Volume, by material and method

### Ba2V2Te2O11 (P21/m)
| source | value | notes |
|---|---|---|
| expt. | 16.18 Å³/atom | 293 K, diffraction |
| vdW-DF2 | 17.54 Å³/atom | calculated |
| HSE06 | 16.6 Å³/atom | calculated |
| r2SCAN | 16.34 Å³/atom | calculated |
| B3LYP | 17.32 Å³/atom | calculated |
| LDA | 15.16 Å³/atom | calculated |
| PBE0 | 16.56 Å³/atom | calculated |
| PBEsol | 15.93 Å³/atom | calculated |
| vdW-DF3-opt2 | 16.03 Å³/atom | calculated |

### Li3Nd2(BO3)3 (P21/c)
| source | value | notes |
|---|---|---|
| expt. | 10.29 Å³/atom | diffraction |
| r²SCAN+rVV10 | 10.18 Å³/atom | calculated |
| r2SCAN | 10.3 Å³/atom | calculated |

### Li2CdPb (Fm-3m)
| source | value | notes |
|---|---|---|
| expt. | 18.71 Å³/atom | diffraction |
| MACE-MPA-0 (machine-learned potential) | 20.49 Å³/atom | calculated |
| PBE+D3 | 19.41 Å³/atom | calculated |
| LDA | 18.03 Å³/atom | calculated |
| PBE | 20.14 Å³/atom | calculated |
| PET-OMat-S (machine-learned potential) | 20.18 Å³/atom | calculated |
| PET-MAD-S 1.6 (machine-learned potential) | 19.59 Å³/atom | calculated |
| PBEsol | 19.1 Å³/atom | calculated |
| r2SCAN | 19.66 Å³/atom | calculated |

### K2O (Fm-3m)
| source | value | notes |
|---|---|---|
| expt. | 22.22 Å³/atom | diffraction |
| PBE | 22.58 Å³/atom | calculated |
| HSE06+D3 | 20.25 Å³/atom | calculated |
| PET-MAD-S 1.6 (machine-learned potential) | 21.5 Å³/atom | calculated |
| r2SCAN | 21.57 Å³/atom | calculated |
| LDA | 19.69 Å³/atom | calculated |
| PBEsol | 21.31 Å³/atom | calculated |